First-principles data

Formula & Symmetry & Method & Cell volume per atom [A^3/atom] & experiment \\
\hline
Ba6Ni25S27 & Pm-3m & DFT-r2SCAN & 17.4 & volume = 17.54 Å³/atom (diffraction) \\
SrSn(PO4)2 & C2/c & DFT-r2SCAN & 13.4 & volume = 13.23 Å³/atom (293 K, diffraction) \\
Pd$_3$Zn$_4$ & R$\bar{3}$ & DFT-r2SCAN & 14.0 & - \\
Sc$_3$MgRh$_4$ & R$\bar{3}$m & DFT-r2SCAN & 16.1 & - \\